Computed values

alpha-Bi₂Te₃ by r²SCAN+rVV10, at 300 K with vibrations → V(300 K) from r2SCAN with phonon contributions 35.49 Å³ per atom [observed: volume 33.87 Å³/atom (diffraction)]
MoC [I4₁md] by r²SCAN, at 300 K with vibrations → V(300 K) from r2SCAN with phonon contributions 10.42 Å³ per atom
CoAlB₃O₇(OH) [Fmm2] by r²SCAN, at 300 K with vibrations → V(300 K) from r2SCAN with phonon contributions 7.16 Å³ per atom
HfTi₂S₆ [P3̄1m] by r²SCAN+rVV10, at 300 K with vibrations → V(300 K) from r2SCAN with phonon contributions 20.69 Å³ per atom